Simulation summary

Task: estimate the PBEsol result for ScInGa2N4 in #6.
Answer: unit-cell parameter a 5.339 angstrom, length of lattice vector b 3.336 angstrom, length of lattice vector c 5.842 angstrom, calculated density 5.670 g/cm3, mean nearest-neighbor separation 1.989 angstrom and conventional unit cell angle β 90.23 deg

Task: estimate the PW91 result for Mg2Zn in #155.
Answer: electronic DOS in a window of about ±0.2 eV centered on the Fermi energy 0.322 states/eV per atom

Task: estimate the GFN1-xTB (tight binding) result for rock-salt AgCl in Fm-3m.
Answer: Poisson's ratio ν_H in the Hill approximation 0.433, v_L (polycrystal) 3.701 km s⁻¹, transverse acoustic velocity v_T in polycrystalline form 1.273 km s⁻¹ and Debye temperature from elastic constants 154.4 K
As measured, AgCl (Fm-3m) has a Poisson's ratio of 0.413 (rock salt, 300 K, Hill average of single-crystal constants, ultrasonic pulse), a longitudinal speed of sound of 3.132 km/s (rock salt, 293 K, Hill average of single-crystal constants, ultrasonic pulse), a transverse speed of sound of 1.206 km/s (rock salt, 300 K, Hill average of single-crystal constants, ultrasonic pulse) and a Debye temperature of 180 K (calorimetric, Debye fit near T = 0.3 theta).

Task: estimate the PBEsol result for CaCu5-type LaCo5 (external pressure of 12 GPa).
Answer: unit-cell parameter a 4.785 angstrom, length of lattice vector c 3.880 angstrom, calculated density 9.359 g/cm3, mean nearest-neighbor separation 2.445 angstrom, distance from cobalt to the closest atom in its first coordination shell 2.382 angstrom and maximum distance from Co to its first-shell neighbors 2.392 angstrom
In experiments on LaCo5 (P6/mmm) at ambient pressure, a = 5.105, c = 3.966 Å and the density is 8.03 g/cm³ (approximate).

Task: estimate the r2SCAN result for Cs2Y2S3O in #6 (remark: doubtful).
Answer: direction-averaged hole mass m_h (harmonic mean) 0.742 m_e

Task: estimate the PBE result for Sn7Si5 in #156.
Answer: computed band-gap energy 0.00 eV

Task: estimate the PBEsol result for CeAuSn in #186 (under uniaxial strain of +2% in the [0001] direction).
Answer: average lateral strain -0.481 %

Q: What does AM05 give for zinc-blende SiGe?
A: The formation enthalpy is 0.02 eV atom⁻¹.

Task: estimate the r2SCAN result for a sheet of TaSnS4.
Answer: E_vac − E_F 5.54 eV

Q: What does PET-OMat-S+D3(BJ) (machine-learned potential) give for Al4Te2SeS in #156 (under biaxial strain of +1.6% in the (0001) plane, other dimensions fixed)?
A: The strain energy per atom is 4.297 meV/atom and the average in-plane normal stress (+ tensile, − compressive) is 1.580 GPa.

Q: What does HSE03 give for GeBi3SbTe7 in #156 (remark: doubtful: the step to a band edge, which was taken from another method's bands, may not hold here)?
A: The computed band-gap energy is 0.51 eV.

Task: estimate the PET-OMat-S (machine-learned potential) result for PbMgTa2N4 in I-4m2.
Answer: formation enthalpy -0.29 eV atom⁻¹

Q: What does SevenNet-l3i5 (machine-learned potential) give for Ni4SiGe3 in #6?
A: The volume is 13.2 Å^3/atom.

Q: What does PET-MAD-S 1.6 (machine-learned potential) give for a two-dimensional crystal of SnGeSb4Te8 (uniaxial Δa/a_0 = +2% at fixed transverse dimensions, with a the shortest lattice vector)?
A: The strain energy per atom is 1.909 meV/atom and the uniaxial stress as force per unit width (positive for tension) is 1.321 N/m.

Task: estimate the PBE+D3(BJ) result for TiZrSe2Te2 in #6.
Answer: formation enthalpy -1.00 eV atom⁻¹

Q: What does PBEsol give for SrBiO2I in #63 (biaxially strained by -0.5% in the (010) plane)?
A: The volume is 22.4 Å^3/atom.
When unstrained SrBiO2I (Cmcm) is measured, the volume is 22.80 Å³/atom (diffraction).